{"compound": "CaH₂F₄", "space_group": "Fddd", "method": "r2SCAN meta-GGA", "net spin moment [Bohr magnetons per atom]": 0.0}
{"compound": "L12 Pt₃Y", "method": "r2SCAN meta-GGA", "net spin moment [Bohr magnetons per atom]": 0.0}
{"compound": "Ba3Gd2Sc2O9", "space_group": "R32", "method": "r2SCAN meta-GGA", "net spin moment [Bohr magnetons per atom]": 0.0}
{"compound": "VRa₁₁O₁₃", "space_group": "P4/mmm", "method": "r2SCAN+U", "remark": "the magnetic order is undecided", "net spin moment [Bohr magnetons per atom]": 0.0}
{"compound": "Li7Co3O8(O2)", "space_group": "C2/m", "method": "r2SCAN+U", "net spin moment [Bohr magnetons per atom]": 0.0}
{"compound": "Ca(ClO4)2", "space_group": "I-4m2", "method": "r2SCAN meta-GGA", "net spin moment [Bohr magnetons per atom]": 0.0}
{"compound": "Al₄InSb₅", "space_group": "I4̄", "method": "r2SCAN meta-GGA", "net spin moment [Bohr magnetons per atom]": 0.0}
{"compound": "YBS₃", "space_group": "Pna2₁", "method": "HSEsol", "net spin moment [Bohr magnetons per atom]": 0.0}
{"compound": "LiFePO4", "space_group": "P4/n", "method": "r2SCAN+U+rVV10", "net spin moment [Bohr magnetons per atom]": 0.0, "lab value": "LiFePO4 (orthorhombic olivine, Pnma): saturation moment per atom = 0.6286 μB (single crystal, in a saturating field, 5 K, pulsed-field magnetization)"}
{"compound": "AlGa₂S₃Cl₃", "space_group": "P1", "method": "DFT (PBE)", "net spin moment [Bohr magnetons per atom]": 0.0}
{"compound": "Be₂TiSi", "space_group": "R3̄m", "method": "r2SCAN meta-GGA", "net spin moment [Bohr magnetons per atom]": 0.0}
{"compound": "Cs₂GeBr₆", "space_group": "Fm3̄m", "method": "HSEsol", "net spin moment [Bohr magnetons per atom]": 0.0}